Calculated properties

With DFT-HSE06, we obtain for CaGa₂Sb₂O₇ in R32 (remark: without LO-TO splitting) a highest-frequency Γ mode without LO–TO splitting of 882 cm⁻¹. With r2SCAN+D4, we obtain for SrCd₂O₃ in Immm (lattice parameters set to SrZn₂O₃ values) (remark: without LO-TO splitting) a highest-frequency Γ mode without LO–TO splitting of 801 cm⁻¹. With MACE-MPA-0 (machine-learned potential), we obtain for CoNi₂Ga in P4/mmm (remark: without LO-TO splitting) a highest-frequency Γ mode without LO–TO splitting of 249 cm⁻¹. With DFT-r2SCAN, we obtain for L12 Mn3Ge in Pm-3m (+1% biaxial strain in the (001) plane) (remark: without LO-TO splitting) a highest-frequency Γ mode without LO–TO splitting of 264 cm⁻¹. With r2SCAN+D3(BJ), we obtain for C2H3CuClN in P21/m (remark: without LO-TO splitting) a highest-frequency Γ mode without LO–TO splitting of 3131 cm⁻¹. Calculations on ScTi₂PtN in I4/mcm with SevenNet-0 (machine-learned potential) (remark: without LO-TO splitting) yield a highest-frequency Γ mode without LO–TO splitting of 412 cm⁻¹. Calculations on InBiS₂ in R3m with DFT-r2SCAN (remark: without LO-TO splitting) yield a highest-frequency Γ mode without LO–TO splitting of 245 cm⁻¹. Calculations on SrPdAg4 in P-6m2 (-2% biaxial strain in the (10-10) plane) with DFT-PBEsol (remark: without LO-TO splitting) yield a highest-frequency Γ mode without LO–TO splitting of 224 cm⁻¹. With PET-MAD-S 1.6 (machine-learned potential), we obtain for CaMgZn2In in I-4m2 (on the lattice of CaMgZn2Al) (remark: without LO-TO splitting) a highest-frequency Γ mode without LO–TO splitting of 269 cm⁻¹. With PET-OMat-S (machine-learned potential), we obtain for In₄PAsSb₂ in Pmm2 (at 3 GPa) (remark: without LO-TO splitting) a highest-frequency Γ mode without LO–TO splitting of 287 cm⁻¹. Calculations on Sc₂O₃ (scandium sesquioxide) in Pbcn with DFT-PBEsol (remark: without LO-TO splitting) yield a highest-frequency Γ mode without LO–TO splitting of 633 cm⁻¹. In the lab, Sc2O3 (Ia-3) shows a highest zone-centre phonon of 669 cm⁻¹ (powder, Raman). With DFT-PBEsol, we obtain for Zr₃Ti₃Ge₂P in P6̄2m (remark: without LO-TO splitting) a highest-frequency Γ mode without LO–TO splitting of 422 cm⁻¹. Calculations on ZrCuGe in P4/nmm with SevenNet-l3i5 (machine-learned potential) (remark: without LO-TO splitting) yield a highest-frequency Γ mode without LO–TO splitting of 214 cm⁻¹. With HSE06+D3, we obtain for ordered GaTe₀.₅Se₀.₅ in P6̄m2 (-1.2% axial strain in the [112̄0] direction) (remark: without LO-TO splitting) a highest-frequency Γ mode without LO–TO splitting of 302 cm⁻¹. Calculations on Bi₂SnO₅ in Cmc2₁ with PET-OMat-S (machine-learned potential) (remark: without LO-TO splitting) yield a highest-frequency Γ mode without LO–TO splitting of 685 cm⁻¹. With DFT-HSE06, we obtain for Mo₃In in P4/mmm (remark: without LO-TO splitting) a highest-frequency Γ mode without LO–TO splitting of 291 cm⁻¹. Calculations on In₂GaAlAs₃P in Cm with DFT-HSE06 (remark: without LO-TO splitting) yield a highest-frequency Γ mode without LO–TO splitting of 355 cm⁻¹. Calculations on Hf₂MnRu in Fm3̄m with PET-OMat-S (machine-learned potential) (remark: without LO-TO splitting) yield a highest-frequency Γ mode without LO–TO splitting of 204 cm⁻¹. Calculations on RbNaMgO₂ in C2/c (biaxial ε∥ = +3%, (001) plane) with r2SCAN+D3(BJ) (remark: without LO-TO splitting) yield a highest-frequency Γ mode without LO–TO splitting of 555 cm⁻¹. Calculations on CdPbAs₂ in P4̄m2 with DFT-r2SCAN (remark: without LO-TO splitting) yield a highest-frequency Γ mode without LO–TO splitting of 194 cm⁻¹. With DFT-r2SCAN, we obtain for CaHfN2 in P4/nmm (remark: without LO-TO splitting) a highest-frequency Γ mode without LO–TO splitting of 764 cm⁻¹. Calculations on NaRhTe₂ in R3m with DFT-PBEsol (remark: without LO-TO splitting) yield a highest-frequency Γ mode without LO–TO splitting of 205 cm⁻¹. With rev-vdW-DF2, we obtain for Ba₂AgCuAs₂ in P6̄m2 (remark: without LO-TO splitting) a highest-frequency Γ mode without LO–TO splitting of 181 cm⁻¹. With DFT-r2SCAN, we obtain for ordered PbGe₀.₅Sn₀.₅ in P3m1 (remark: without LO-TO splitting) a highest-frequency Γ mode without LO–TO splitting of 176 cm⁻¹. With DFT-r2SCAN, we obtain for Sn2Ge7Si3 in P3m1 (remark: without LO-TO splitting) a highest-frequency Γ mode without LO–TO splitting of 450 cm⁻¹. With DFT-r2SCAN, we obtain for WC-type molybdenum mononitride (strained +2.25% in shear between [11̄00] and [112̄0]) (remark: without LO-TO splitting) a highest-frequency Γ mode without LO–TO splitting of 508 cm⁻¹. Calculations on Zn4Hg3S6Se in R3m (at 1 GPa) with Stillinger-Weber (force field) (remark: without LO-TO splitting) yield a highest-frequency Γ mode without LO–TO splitting of 458 cm⁻¹. Calculations on kotulskite (palladium monotelluride) in P6₃/mmc (-1.2% axial strain in the [11̄00] direction) with DFT-HSE06 (remark: without LO-TO splitting) yield a highest-frequency Γ mode without LO–TO splitting of 180 cm⁻¹. With PET-OMat-S (machine-learned potential), we obtain for Co2B in I4/mcm (at 8 GPa) (remark: without LO-TO splitting) a highest-frequency Γ mode without LO–TO splitting of 548 cm⁻¹. Calculations on AuIn3P2Se2 in P-4m2 (on the lattice of AgIn3P2Se2) with MACE-MPA-0 (machine-learned potential) (remark: without LO-TO splitting) yield a highest-frequency Γ mode without LO–TO splitting of 304 cm⁻¹. With DFT-r2SCAN, we obtain for InSnSb in F4̄3m (lattice parameters set to InSnBi values) (remark: doubtful; without LO-TO splitting) a highest-frequency Γ mode without LO–TO splitting of 69 cm⁻¹. With PET-OMat-S (machine-learned potential), we obtain for MgCd₄Se₂Te₃ in R3m (at 4 GPa) (remark: without LO-TO splitting) a highest-frequency Γ mode without LO–TO splitting of 294 cm⁻¹.